DFT results

Formula  Space group  System  Functional  Remark  Result  expt.
MgCd₂Te₃  Cc  (010) facet, thickness t = 20.6 Å  HSE  -  ionization potential (IP) 5.92 eV  -
Sn2Si7C  R3m  neutral Sn vacancy (next to 3 C and 1 Si), 40-atom cell  r²SCAN  -  N(E) within ~0.4 eV of E_F 0.164 states/eV per atom  -
MgFeIr₂  Fm3̄m  (110) facet, thickness t = 4.3 Å  HSE  doubtful: it includes the strain energy of another functional's geometry  specific surface energy 2.21 J/m2  -
Sr₄Ca₄La₈In₁₅Sn  R3m  -  HSE  -  N(E) within ~0.4 eV of E_F 0.532 states/eV per atom  -
Zr₂TaC₂N  P3m1  -  r2SCAN+SOC  -  formation energy from the elements -1.20 eV per atom  -
TiWSi  Pnma  (001) facet, thickness t = 8.0 Å  r2SCAN+SOC  -  N(E) within ~0.2 eV of E_F 0.586 states/eV per atom  -
ScIn₂N₃  Immm  (010) facet, thickness t = 7.0 Å  r2SCAN+rVV10+SOC  -  ionization potential (IP) 4.28 eV  -
RbLi₂SbBr₆  R3̄  (101̄0) facet, thickness t = 7.9 Å  HSE  -  theoretical band-gap energy 2.56 eV  -
Eu₂PI  R3̄m  -  r²SCAN  doubtful: the average over energy may be far from the value at the Fermi level itself, and can even change the other way  N(E) within ~0.4 eV of E_F 3.371 states/eV per atom  -
ordered Hf₂.₅Zr₀.₅Co₂  P4/mmm  -  GGA-PBEsol  -  transverse wave speed c_T in a polycrystalline solid 2.102 km s⁻¹; θ_D from elastic constants 276.8 K  -
CsLiCuAgBr4  C2  -  BLYP  -  effective mass of electrons 0.62 m0  -
LiNbO3-type zinc metastannate  -  -  HSE  -  theoretical widest band gap in the vicinity of the Fermi level 3.196 eV; theoretical occupied-unoccupied gap 3.196 eV  band gap 3.4 eV
SrGaTaO₅  C2/c  -  MS1  -  photon energy at which the absorption coefficient reaches 10 μm⁻¹ 4.756 eV; R(589 nm) 11.98 %; refractive index at a wavelength of 589 nm 2.059; k (589 nm) 0.000; refractive index at a wavelength of 193 nm 1.784; k (193 nm) 1.131  -
Cu2HgSiSe4  Pmn21  W substituting for Hg, 1 in 4  optB86b-vdW  doubtful: the moment doesn't fit the electron count, so bands are partly filled on this k-mesh  net spin magnetic moment per cell 1.885 Bohr magnetons; maximum local spin moment 1.142 Bohr magnetons  -
D024 TiPd₃  P6₃/mmc  Bi substitutional on Ti (site 2 of 2), 1 in every 12 substituted  r2SCAN+SOC  -  N(E) within ~0.4 eV of E_F 0.387 states/eV per atom  -
Cd₄Zn₃Te₇  R3m  Tl substitutional on Cd (site 1 of 4), 1 in every 12 substituted  r²SCAN  -  energy of substitution 1.36 eV  -
AuGaSe₂  P4₂/m  I substitutional on Se, 1 in every 16 substituted  AM05  -  net spin magnetic moment per cell 0.972 Bohr magnetons; maximum local spin moment 0.185 Bohr magnetons  -
V6RhCu  Pm-3  Fe substituting for Rh, 1 in 4  BEEF-vdW  -  N(E) within ~0.4 eV of E_F 1.075 states/eV per atom  -
TiPd2In  Fm-3m  (110) surface, 9.0 Å film  r2SCAN+rVV10+SOC  -  vacuum work function 4.33 eV  -
CaCu₄Zn₄  I4/m  (100) facet, thickness t = 8.2 Å  GGA-PBEsol  doubtful: the cells may differ in a second way, such as a distortion that only some of them made, so their differences needn't come from the stated change  vacuum work function 3.80 eV  -
Sr₂Ag₂NiO₂Se₂  I4/mmm  -  HSE  doubtful  theoretical band-gap energy 0.52 eV  -
Ti5Co  P63/mmc  (10-10) surface, 4.7 Å film  HSE  -  theoretical band-gap energy 0.00 eV  -
SrCaAg  C2/m  (010) facet, thickness t = 8.7 Å  GGA-PBEsol  -  N(E) within ~0.2 eV of E_F 0.812 states/eV per atom  -
BaSO4  Pnma  (001) surface, 7.1 Å film  r²SCAN  -  specific surface energy 0.40 J/m2  -
Co₃CuAl₄  P4/mmm  -  WC  -  N(E) within ~0.4 eV of E_F 0.417 states/eV per atom  -
Au4Ag3Al  P4/mmm  neutral Ag-on-Au antisite (13-fold site), 32-atom cell, from the pure elements  GGA-PBEsol  -  defect formation enthalpy ΔH_f 0.29 eV  -
Ti₃Ir₂In₃  P6̄2m  (101̄0) facet, thickness t = 6.3 Å  r2SCAN+SOC  -  N(E) within ~0.2 eV of E_F 0.768 states/eV per atom  -
EuZn₂Sn₂  P4/nmm  -  GGA-PBEsol  -  cell parameter a 4.528 Å; length of lattice vector c 11.13 Å  a = 4.528, c = 11.37 Å (X-ray diffraction)
Mn₇Co  Fm3̄m  Ni substitutional on Co, 1 in every 4 substituted  PBEsol+DMFT  -  largest screened d-shell local moment in the paramagnetic phase 0.656 Bohr magnetons; maximum instantaneous local moment of a d shell 2.118 Bohr magnetons  -
CaScNi2Al4  Amm2  -  GGA-PBEsol  -  volume per atom 16.6 Å3/atom  -
Ba2Ag3Se2S2  I4/mmm  (100) surface, 7.1 Å film  HSE  doubtful: it includes the strain energy of another functional's geometry  specific surface energy 0.41 J/m2  -
TiSnSSe₃  -  neutral Se vacancy (site 5 of 6) in a sheet, 36-atom cell, μ_i = μ_i(pure element)  HSE  doubtful: it includes the strain energy of another functional's geometry  defect formation enthalpy ΔH_f 0.54 eV  -